Simulation summary

- Ga$_{2}$S$_{2}$Te (#109), at 2 GPa: revPBE V/N 26.1 Å^3/atom
- SnPt$_{2}$S$_{6}$ (#162), -2% biaxial strain in the (0001) plane: rev-vdW-DF2 V/N 20.6 Å^3/atom
- InTe (#160): DFT-LDA V/N 34.2 Å^3/atom; vs experiment: InTe (Fm-3m): volume = 29.22 Å³/atom (diffraction)
- SnHfO3 (Pm-3m): DFT (PBE) V/N 14.1 Å^3/atom
- AlTaO$_{4}$ (#12), +1.5% uniaxial strain along [010]: DFT (PBE) V/N 12.2 Å^3/atom; vs experiment: unstrained AlTaO4 (C2/m): volume = 11.73 Å³/atom (diffraction)
- Ga$_{3}$Al$_{4}$P$_{2}$As$_{5}$ (#8), -1% biaxial strain in the (010) plane: GFN1-xTB (tight binding) V/N 22.0 Å^3/atom
- zinc-blende ZnS (#216), +1% biaxial strain in the (111) plane: DFT (PBEsol) V/N 19.5 Å^3/atom; vs experiment: unstrained ZnS (F-43m): volume = 19.78 Å³/atom (diffraction)
- BaPt$_{2}$S$_{3}$ (#92), +0.8% biaxial strain in the (001) plane: DFT (PBE) V/N 24.6 Å^3/atom; vs experiment: unstrained BaPt2S3 (P41212): volume = 23.55 Å³/atom (diffraction)
- Zr3SnO8 (C2/m): r2SCAN meta-GGA V/N 12.7 Å^3/atom
- Cs3KAg2Sb2 (Pm), +3% biaxial strain in the (001) plane: DFT (PBE) V/N 42.8 Å^3/atom
- Cd$_{4}$Se$_{3}$S (#221), +2% biaxial strain in the (001) plane: PET-OMAD-S (machine-learned potential) V/N 22.3 Å^3/atom
- Al$_{5}$As$_{2}$Sb$_{3}$ (#119), +0.5% biaxial strain in the (001) plane: DFT (PBEsol) V/N 26.8 Å^3/atom